First-principles data

| Crystal | Space group | Case | Functional | Remark | Result | measured |
|---|---|---|---|---|---|---|
| CsCl-type rhodium aluminide | - | - | r2SCAN meta-GGA | - | lattice constant a 2.978 Å | a = 2.99 Å (CsCl type) |
| rock-salt lead monoselenide | Fm-3m | using the r2SCAN-rVV10 relaxed structure | DD-RSH-CAM | - | computed least direct gap 0.53 eV | smallest direct gap 0.29 eV (rocksalt, 300 K) |
| cubic gallium(III) antimonide | - | - | SCAN | - | computed band gap 0.00 eV | band gap 0.81 eV (zinc blende, 0 K, low-temperature photoluminescence) |
| cubic strontium difluoride | Fm-3m | - | r2SCAN0 | - | bulk modulus 77 GPa | bulk modulus 69.9 GPa |
| silicon hexaboride | Pm-3m | - | r2SCAN0 | from a calculation that gave no moduli | elastic constant C11 443 GPa; elastic constant C12 21.3 GPa; elastic constant C13 21.3 GPa; elastic constant C33 443 GPa; elastic constant C44 -13.7 GPa; elastic constant C66 -13.7 GPa | - |
| 2H-aluminium nitride | - | - | DFT (PBEsol) | - | volume 10.5 Å³ per atom | volume 10.43 Å³/atom (diffraction) |
| yttrium nickel borocarbide | I4/mmm | - | r2SCAN meta-GGA | - | cohesive energy 6.13 eV per atom | - |
| CsSmCdSe3 | Cmcm | - | rev-vdW-DF2 | - | lattice constant a 4.312 Å; lattice constant b 15.819 Å; lattice constant c 11.212 Å | a = 4.3, b = 15.779, c = 11.201 Å (153 K, diffraction, on the paper's own axes) |
| defect chalcopyrite mercury gallium sulfide | - | - | BEEF-vdW | - | volume 24.1 Å³ per atom | volume 22.21 Å³/atom (diffraction) |
| Tl4CdI6 | P4/mnc | - | r2SCAN meta-GGA | - | volume 38.6 Å³ per atom | volume 37.19 Å³/atom (293 K, diffraction) |
| zinc-blende copper monobromide | - | structure relaxed at the r²SCAN level | HSE06 with spin-orbit coupling | - | computed band gap 2.14 eV | band gap 3.1 eV (zincblende, low-temperature data where available) |
| magnesium monoxide | Fm-3m | - | revPBE+D3 | - | volume 9.2 Å³ per atom | volume 9.34 Å³/atom (diffraction) |
| type-I clathrate Ba4Cu3Ge20 | - | - | HSE06+D3 | - | lattice constant a 10.543 Å | a = 10.676 Å (diffraction) |
| C15 LaRu2 | - | - | optB88-vdW | - | net magnetic moment 0.00 μB per atom | - |
| tetragonal Heusler Rh2FeSn | - | - | r2SCAN meta-GGA | - | cohesive energy 5.09 eV per atom | - |
| NaInTe2 | I4/mcm | - | HSE06, corrected for spin-orbit coupling | - | computed least direct gap 1.57 eV | - |
| palladium(II) iodate | Pbca | - | B3LYP | - | formation energy -0.21 eV per atom | - |
| Mn2ZnAs2 | P-3m1 | structure relaxed at the r²SCAN level | PBE0 | - | computed least direct gap 1.85 eV | - |
| wolframite-type zinc tungsten oxide | - | structure relaxed at the r²SCAN level | HLE17 | - | computed band gap 3.12 eV | - |
| cubic perovskite barium metastannate | - | - | DFT (PBEsol) | of the electrons alone, at long wavelengths | refractive index 2.23; birefringence 0.000 | refractive index 2.07 |
| Tl2SnS3 | C2/m | using the r2SCAN-rVV10 relaxed structure | evGW0 | - | computed band gap 1.97 eV | band gap 1.44 eV (indirect) |
| spinel CuRh2S4 | Fd-3m | - | r2SCAN meta-GGA | - | volume 16.8 Å³ per atom | volume 16.76 Å³/atom (diffraction) |
| KDP-type monoammonium arsenate | - | - | optB88-vdW | - | formation energy -0.91 eV per atom | formation enthalpy -251.47 kcal/mol (298 K) |
| Ruddlesden-Popper Ba3Zr2S7 | P42/mnm | - | r2SCAN+D3 | - | volume 26.6 Å³ per atom | volume 26.32 Å³/atom (153 K, diffraction) |